Calculated properties

crystal, symmetry, case, method, remark, result, measured
orthorhombic Ta2VB4, "Immm, #71", -, PET-OMAD-S (machine-learned potential), -, bulk modulus 267 GPa, -
orthorhombic Tl2Au2Se3S, "Amm2, #38", "ε_[010] = +1.2%, uniaxial", DFT (PBEsol), without LO-TO splitting, top optical phonon 304 cm-1, -
B2 VRu, -, -, DFT (PBEsol), -, density of states within about 0.2 eV of the Fermi level 1.593 states/eV per atom; mean Fermi velocity 3.049 10⁵ m/s, -
cubic Ni2PbO4, "Fd-3m, #227", -, r2SCAN meta-GGA, -, density 7.898 g/cm³; mean distance to the nearest neighbour 2.055 Å; lattice constant a 8.678 Å; mean distance from the Pb site to its 4 nearest neighbours 2.107 Å, -
AuAsTe, Cm, -, rVV10, -, density of states within about 0.2 eV of the Fermi level 0.364 states/eV per atom, -
tetragonal Cs2ZnF5, "P4/mmm, #123", -2% (001) biaxial strain, MACE-MPA-0 (machine-learned potential), -, lowest optical phonon at the zone centre (negative if imaginary) -44.53 cm⁻¹, -
tetragonal Ti4PtLi, "P4/mmm, #123", "-2.4% biaxial strain in (110), no Poisson relaxation", DFT (PBEsol), -, lowest optical phonon at the zone centre (negative if imaginary) 115.6 cm⁻¹, -
orthorhombic HfPb2GeO8, "Cmm2, #35", -, SCAN, doubtful: it includes the strain energy of another functional's geometry, energy of formation -1.85 eV/atom, -
AlB3P2Bi2, Cmm2, -, LAK, -, energy of formation 0.46 eV/atom, -
hexagonal RbKNaAs, "P63mc, #186", -, MS-PBEl, -, volume 36.3 Å³/atom, -
orthorhombic ZrTi2GeO8, "Cmmm, #65", -, r2SCAN meta-GGA, -, volume 10.8 Å³/atom, -
monoclinic CdMg3S2Te2, "Pm, #6", +1.5% (001) biaxial strain, r2SCAN meta-GGA, -, longest distance from Te to its first shell of neighbours 2.810 Å; strain normal to the (001) plane -1.118 %, -
Al4CO4, Cmc21, -0.5% biaxial strain in the (001) plane, DFT (PBEsol), -, static permittivity 6.3, -
tetragonal YRu2Sb2, "I4/mmm, #139", -, MS-PBEl, -, volume 20.9 Å³/atom, -
Zr2PbGeS6Se2, Cm, at 6 GPa, r2SCAN+D3(BJ), -, volume 20.5 Å³/atom, -
ScGaN2, Pmm2, -, DFT (PBEsol), -, computed smallest direct gap 1.203 eV, -
orthorhombic YSc2InN4, "Pmmm, #47", -, DFT (PBEsol), doubtful, static permittivity 198.6, -
NbPtSi, Pnma, -, DFT (PBEsol), -, volume 15.0 Å³/atom, volume 15.00 Å³/atom (diffraction)
tetragonal Fe3CoPt2, "P4/mmm, #123", -, r2SCAN meta-GGA, -, transverse speed of sound in a polycrystal 2.704 km/s; elastic Debye temperature 381.4 K, -
hexagonal La2GaZn2Ge, "P-6m2, #187", -, MS1, -, volume 23.3 Å³/atom, -
monoclinic Sr2AlTaO6 (strontium aluminum tantalate), "C2/m, #12", -, r2SCAN meta-GGA, doubtful, hole mass (harmonic mean over directions) 1.139 m_e, -
rhombohedral Sc6YGaO12, "R-3, #148", -, HLE16, -, mean electron mass 2.54 m_e, -
tetragonal TaCoAl5, "P4/mmm, #123", -, HSE06 hybrid DFT, -, elastic constant C33 274.1 GPa; elastic constant C44 75.46 GPa; Poisson's ratio (Hill average) 0.252; longitudinal speed of sound in a polycrystal 6.499 km/s; transverse speed of sound in a polycrystal 3.742 km/s; elastic Debye temperature 500.9 K, -
TiAl3-type Pd3In, I4/mmm, at 7.5 GPa, HSE06 hybrid DFT, without LO-TO splitting, top optical phonon 222 cm-1, -
tetragonal WNi4, "I4/m, #87", "ε_[110] = -2.4%, uniaxial", DFT (PBEsol), -, volume 11.2 Å³/atom, unstrained WNi4 (I4/m): volume 11.67 Å³/atom (diffraction)
monoclinic LaLu2F3At6, "Cm, #8", -, rVV10, without LO-TO splitting, top optical phonon 266 cm-1, -
tetragonal K2ScH5, "P4/mmm, #123", -, r2SCAN meta-GGA, -, energy of formation -0.34 eV/atom, -
RuIrGeSi, P4mm, -, r2SCAN meta-GGA, -, energy of formation -0.27 eV/atom, -
rhombohedral lanthanum aluminum oxide, -, "ε_[0001] = +1.6%, uniaxial", HISS, -, computed smallest direct gap 6.101 eV, "unstrained LaAlO3 (perovskite, R-3c): band gap 5.6 eV"
SrCaAlGa, F-43m, -, r2SCAN meta-GGA, -, energy of formation -0.27 eV/atom, -
tetragonal MoTa2NbC4, "P4/mmm, #123", -, DFT (PBEsol), -, elastic constant C33 740.4 GPa; elastic constant C44 164.7 GPa; Poisson's ratio (Hill average) 0.243; longitudinal speed of sound in a polycrystal 7.343 km/s; transverse speed of sound in a polycrystal 4.278 km/s; elastic Debye temperature 639.9 K, -
monoclinic CdZn2Te3, "Cc, #9", -1.5% (001) biaxial strain, DFT (PBEsol), -, volume 29.2 Å³/atom, -